First-principles data

- TlYSe2 (space group I4/mcm): HSE06+D3 volume per atom 27.4 Å³ per atom
- BaSi(BO3)2 (space group R-3c, rhombohedral): DFT-r2SCAN volume per atom 11.0 Å³ per atom
- Pt3CuSn6 (space group P-3m1, trigonal), spin polarization neglected: DFT-r2SCAN volume per atom 21.6 Å³ per atom
- Mg2ZnAs2 (space group P42mc, tetragonal): r2SCANh volume per atom 22.6 Å³ per atom
- LaAcCoAlO6 (space group P42/mmc, tetragonal): DFT-r2SCAN volume per atom 11.2 Å³ per atom
- Sc3Ti4WN8 (space group R-3m, rhombohedral): DFT-r2SCAN volume per atom 10.1 Å³ per atom
- Al3AsTe3 (space group C2221, orthorhombic): r2SCAN+rVV10 volume per atom 28.7 Å³ per atom
- CO2 (space group P42/mnm, tetragonal): r2SCAN+rVV10 volume per atom 13.5 Å³ per atom; vs experiment: CO2 (Pa-3): volume = 14.82 Å³/atom (150 K, diffraction)
- La2O2(O2) (space group P3121): DFT-r2SCAN volume per atom 15.5 Å³ per atom
- Ga2SiS2 (space group P-3m1, trigonal): r2SCAN+D4 volume per atom 21.5 Å³ per atom
- LiMg3IrPtGa2 (space group P3m1): r2SCAN+rVV10 volume per atom 16.9 Å³ per atom
- La2BeAl2O7 (space group P-421m, tetragonal): DFT-r2SCAN volume per atom 12.8 Å³ per atom
- Mg(OH)F (space group P-3m1, trigonal): r2SCAN+rVV10 volume per atom 9.2 Å³ per atom; vs experiment: Mg(OH)F (Pnma): volume = 9.10 Å³/atom (diffraction)
- ZnCoS2 (space group I-42d): r2SCAN+rVV10 volume per atom 18.6 Å³ per atom
- Hf4Sb2Te3S8 (space group P3): r2SCAN+rVV10 volume per atom 29.0 Å³ per atom
- Cu12SnSi5O18 (space group P1, triclinic), spin polarization neglected: B3LYP volume per atom 13.9 Å³ per atom